First-principles data

## As4SeSn5 in C2/m
DFT (r2SCAN) results
interband ε2 (3 eV): 17
interband ε2 (5 eV): 2.8

## CuLaY2 in P4mm
DFT (r2SCAN) results
net moment: 0.40 μB/atom

## TaNbV2O6 in R3
r2SCAN+U shifted to the HSE06 gap results
calculated onset above band gap: 0.17 eV
onset of direct absorption at 10 per μm: 1.78 eV
direct absorption at 589 nm: 7.6 per μm
efficiency of an ideal solar cell 0.5 μm thick by direct absorption: 27.4 %

## Ag3Ba6Ni in P21/c
DFT (r2SCAN) results
calculated band gap: 0.00 eV

## LaPPd in P63/mmc
DFT (r2SCAN) results
resistivity times mean free path along worst axis: 113 ×10⁻¹⁶ Ω m²

## ILiO3 in P63
hybrid DFT (HSE06) results
calculated band gap: 5.25 eV
experiment: band gap 4.37 eV (room-temperature experimental gap)

## OsP3O9 in P-1
DFT (r2SCAN) results
mean Bader basin volume (Os): 13.5 Å³
mean Bader basin volume (P): 2.9 Å³
mean Bader basin volume (O): 15.7 Å³

## Gd2IrLiO6 in P21/c
DFT (r2SCAN) results
plasma frequency: 0.23 eV
rms Fermi velocity: 0.82 ×10⁵ m/s
resistivity times mean free path: 853 ×10⁻¹⁶ Ω m²
lowest plasma frequency: 0.16 eV
highest plasma frequency: 0.29 eV
resistivity times mean free path along best axis: 579 ×10⁻¹⁶ Ω m²

## CuInSSe2Ti in Cmcm
hybrid DFT (HSE06) results
calculated band gap: 0.16 eV

## CaAu2Ge in Pnma
DFT (r2SCAN) results
field gradient Vzz (Ca): 1.16 ×10²¹ V/m²
field gradient's asymmetry (Ca): 0.26
quadrupole coupling size (Ca): 1.14 MHz
highest NQR line (Ca): 0.243 MHz
field gradient Vzz (Ge): 5.60 ×10²¹ V/m²
field gradient's asymmetry (Ge): 0.72

## 4H-SZn
DFT (r2SCAN) results
gap slope with pressure: 58.9 meV/GPa
calculated gap slope with log volume: -4.62 eV
calculated least direct gap slope with log volume: -4.62 eV
hydrostatic bulk modulus: 78.4 GPa
experiment: SZn (phase not stated): bulk modulus 77.6 GPa; SZn (β, F-43m): pressure slope of the gap 57 meV/GPa

## CsTi2Cl7 in P21/m
r2SCAN+U+rVV10 results
volume: 26.5 Å³/atom
experiment: CsTi2Cl7 (P2/c): volume 26.16 Å³/atom (diffraction)

## PPa in Fm-3m
DFT (r2SCAN) results
states at the Fermi level: 0.81 per eV per atom

## PSbTiZr in P-6m2
DFT (r2SCAN) results
states at the Fermi level per eV per atom of its element (Zr 4d): 0.39
states at the Fermi level per eV per atom of its element (Ti 3d): 0.68
states at the Fermi level per eV per atom of its element (Sb 5s): 0.006
states at the Fermi level per eV per atom of its element (Sb 5p): 0.045
states at the Fermi level per eV per atom of its element (P 3p): 0.023

## Si23Zn in Pm-3n
DFT (r2SCAN) results
nearest neighbours (Si–Si): 2.35 Å
nearest neighbours (Zn–Si): 3.24 Å

## Cl6CsKMn2 in C2/c
r2SCAN+U+rVV10 results
energy above hull: 98 meV/atom
density: 2.58 g/cm³

## ν-BDyO3
DFT (r2SCAN) results
elastic constant (C45): 0.2 GPa
elastic constant (C46): -9.9 GPa
elastic constant (C56): -10.1 GPa

## YZr2Ni in P4mm
DFT (r2SCAN) results
resistivity times mean free path along worst axis: 25.5 ×10⁻¹⁶ Ω m²

## Ba4N4Zr in P-1
DFT (r2SCAN) results
mean electron mass: 0.80 m_e

## Y5Ga2Sn2 in Cmce
DFT (r2SCAN) results
mean Bader charge (Y): 1.56 e
mean Bader charge (Ga): -1.93 e
mean Bader charge (Sn): -1.97 e

## Au4Ba3Sb4 in C2/m
r2SCAN+rVV10 results
mean Bader basin volume (Ba): 27.7 Å³
mean Bader basin volume (Au): 28.1 Å³
mean Bader basin volume (Sb): 30.6 Å³

## Ca2LaMoO6 in P21/c
r2SCAN+U shifted to the HSE06 gap results
refractive index at long wavelengths: 2.16
electronic permittivity: 4.68
refractive index at 589 nm: 2.04
birefringence at long wavelengths: 0.090
birefringence at 589 nm: 0.333
onset of direct absorption at 1 per μm: 1.91 eV

## Bi2O6S in C2/c
DFT (r2SCAN) results
electrons per atom (filled shells, O 2p): 4.9
band centre from the valence band top (filled shells, O 2p): -3.21 eV

## Ba3S6ScY in R-3c
r2SCAN+rVV10 results
hole mass (in the ab plane): 2.6 m_e
hole mass (along c): 2.8 m_e